Simulation summary

Q: What does r²SCAN give for SrPdTl (P-62m)?
A: The incompressibility is 55 GPa.

Task: estimate the r2SCAN-L result for CO2 (P42/mnm) (remark: doubtful: it includes the strain energy of another functional's geometry).
Answer: energy relative to the Pnma phase -3.95 meV/atom

Task: estimate the LDA result for Cs2CoSeSF (Cm) (+2% uniaxial deformation along [11-20]).
Answer: calculated direct gap Eg,dir 0.701 eV

Task: estimate the HSE06+D3 result for C16H10ZnN4O2 (P-1) (-2.4% uniaxial deformation along [100]).
Answer: calculated band gap 3.45 eV

Task: estimate the BEEF-vdW result for Ir2NiCuAl6 (Amm2) (under 2.5 GPa).
Answer: optical reflectivity at a wavelength of 589 nm 45.26 %, n(589 nm) 3.147, absorption index k at 589 nm 2.408, n(193 nm) 1.879 and absorption index k at 193 nm 2.464

Task: estimate the SevenNet-0+D3(BJ) (machine-learned potential) result for orthorhombic SiS2 ((010) biaxial strain, ε = -1.5%).
Answer: V/N 23.3 A^3/atom
Experimentally, unstrained SiS2 (Ibam) has a volume of 24.96 Å³/atom (diffraction).

Task: estimate the WC result for Heusler MnCo2Si ((001) biaxial strain, ε = -1.6%).
Answer: total magnetic moment per atom 1.25 μB/atom
Measurements on unstrained MnCo2Si (Fm-3m) find a saturation moment per atom of 1.27 μB.

Task: estimate the HSE result for RbBeAs (P63/mmc) (same cell size and shape as RbBeP).
Answer: incompressibility 58 GPa

Q: What does GGA-PBEsol give for USn3 (Pm-3m) (remark: not the ground state)?
A: The calculated band gap is 0.00 eV.
When it is measured, the band gap is 0 eV (a metal, no gap).

Task: estimate the WC result for ZrNbPt2Pd4 (P4/mmm).
Answer: optical reflectivity at a wavelength of 589 nm 61.71 %, n(589 nm) 5.164, absorption index k at 589 nm 3.994, n(193 nm) 1.119 and absorption index k at 193 nm 2.000

Q: What does PET-OMAD-S (machine-learned potential) give for NiSe2 (C2/m) ((001) biaxial strain, ε = +3.6%)?
A: The E_strained − E_unstrained is 18.34 meV/atom and the average in-plane stress (tensile positive) is 4.692 GPa.

Task: estimate the MACE-MPA-0 (machine-learned potential) result for Hg3MgSTe3 (R3m).
Answer: formation enthalpy -0.33 eV atom⁻¹

Q: What does r²SCAN give for Ba3Y4O9 (R3)?
A: The electron effective mass is 0.66 m0.

Task: estimate the PET-MAD-S 1.6+D3(BJ) (machine-learned potential) result for CdHg3Te4 (R3m).
Answer: shear modulus (VRH average) 8.80 GPa, Young's modulus (Voigt–Reuss–Hill average) 24.63 GPa, elastic stiffness constant C11 58.31 GPa, elastic stiffness constant C12 34.89 GPa, elastic stiffness constant C13 29.60 GPa and elastic stiffness constant C33 63.47 GPa

Q: What does HSE give for AgZnGa2 (Cmcm)?
A: The lowest Γ-point phonon frequency excluding acoustic modes (imaginary reported as negative) is 34.00 cm⁻¹.

Task: estimate the r2SCAN+D3(BJ) result for C4HN5 (P21/c).
Answer: orientationally averaged effective hole mass (harmonic average) 5.329 m0